Calculated properties

AuSnSb (F$\bar{4}$3m, #216)
functional: DFT-PBEsol
lowest Γ-point phonon frequency excluding acoustic modes (imaginary reported as negative): 93.28 1/cm

K$_2$CdCl$_4$ (C2/m, #12)
functional: DFT-PBEsol
K$_0$: 17 GPa

Sn$_2$CdBr$_6$ (P$\bar{3}$1m, #162)
functional: r²SCAN+rVV10
volume: 32.5 Å³/atom

PbSiGe$_2$ (Amm2, #38)
functional: DFT (r2SCAN)
maximum distance from Si to its first-shell neighbors: 2.695 Å

Pb3HgSTe3 (R3m)
functional: HSEsol
calculated band-gap energy: 0.40 eV

EuRhGe3 (I4mm)
functional: DFT-PBEsol
magnetic moment: 1.34 μB per atom

Mg$_3$ZnTi$_2$Si$_2$O$_{12}$ (P1, #1)
functional: DFT-PBEsol
remark: doubtful
m$_h$* (harmonic average over directions): 4.557 m_e

Cu$_2$ZnSiS$_2$Se$_2$ (Fmm2, #42)
functional: MS2
calculated direct band gap: 1.073 eV

Ta2O5 (Pmma)
functional: DFT (r2SCAN)
volume: 12.5 Å³/atom
experiment: Ta2O5 (Pmmm): volume = 12.73 Å³/atom (diffraction)

TaWMo2Co12 (P-6m2), +1% biaxial strain in the (0001) plane
functional: MACE-MPA-0 (machine-learned potential)
strain energy per atom: 3.465 meV/atom
mean biaxial stress (tension positive): 4.631 GPa

C4Se6 (P21/c)
functional: rVV10
m$_h$* (harmonic average over directions): 1.354 m_e
isotropic shear modulus μ (Hill approximation): 5.29 GPa
VRH Young's modulus: 14.31 GPa
ν$_{VRH}$: 0.353

B2PAs (I-42d), +1.6% uniaxial strain along [001], other dimensions held
functional: hybrid DFT (HSE06)
mean distance to the closest neighbouring atom: 1.997 Å
shortest P–neighbor distance in the first coordination shell: 1.972 Å
maximum distance from P to its first-shell neighbors: 1.972 Å

Sc$_2$PtCu$_2$ (I4/mmm, #139), uniaxially strained by -1.6% along [110]
functional: r²SCAN+SOC
calculated band-gap energy: 0.00 eV

SrCu$_2$GeSe$_4$ (P3$_2$21, #154)
functional: hybrid DFT (HSE06)
calculated direct band gap: 1.654 eV
median optical transition energy E$_{med}$: 5.306 eV

C$_6$H$_{12}$N$_2$Te$_4$ (P$\bar{1}$, #2)
functional: HSE06+D3
calculated direct band gap: 1.607 eV
median optical transition energy E$_{med}$: 5.402 eV

CoGaGe (P4/nmm, #129), biaxially strained by +2.4% in the (001) plane, cell otherwise fixed
functional: DFT-PBEsol
mean density of states in a window of roughly ±0.2 eV centred on E$_F$: 0.419 states/eV per atom
spin polarization near the Fermi level: 12.68 %
maximum local spin moment: 0.570 μB
spin-orbit-induced magnetic anisotropy energy (positive for an easy axis): 0.027 meV/atom
MAE per unit volume (positive for easy-axis anisotropy): 0.295 MJ/m³
local orbital moment on the most magnetic species: 0.032 μB

Cu2HgSnS2Se2 (P1), at 4 GPa
functional: DFT-PBEsol
volume: 21.4 Å³/atom

brannerite-type ZnV$_2$O$_6$, uniaxially strained by -2% along [001]
functional: DFT (r2SCAN)
volume: 10.8 Å³/atom
experiment: unstrained ZnV2O6 (C2): volume = 11.07 Å³/atom (diffraction)

TaMoN$_2$ (Pmm2, #25), ordered Pmm2 structure with 50% unlike-atom pairs
functional: PET-OMAD-S (machine-learned potential)
volume: 10.3 Å³/atom

CrFe5In2 (I4/mmm)
functional: DFT-PBEsol
K$_0$: 134 GPa

Sc4CoPd2Zn (R-3m)
functional: PET-OMat-S (machine-learned potential)
volume: 17.7 Å³/atom

HfSe$_2$ (R$\bar{3}$m, #166)
functional: rev-vdW-DF2
elastic constant C$_{33}$: 35.15 GPa
elastic constant C$_{44}$: 3.75 GPa
ν$_{VRH}$: 0.283

D022 NbAl$_3$
functional: mBEEF
mean density of states in a window of roughly ±0.2 eV centred on E$_F$: 0.133 states/eV per atom

MgZrNi$_4$ (F$\bar{4}$3m, #216)
functional: BEEF-vdW
mean density of states in a window of roughly ±0.2 eV centred on E$_F$: 0.650 states/eV per atom
isotropic shear modulus μ (Hill approximation): 68.17 GPa
VRH Young's modulus: 176.8 GPa
elastic constant C$_{11}$: 213.3 GPa
elastic constant C$_{12}$: 110.2 GPa
elastic constant C$_{44}$: 82.22 GPa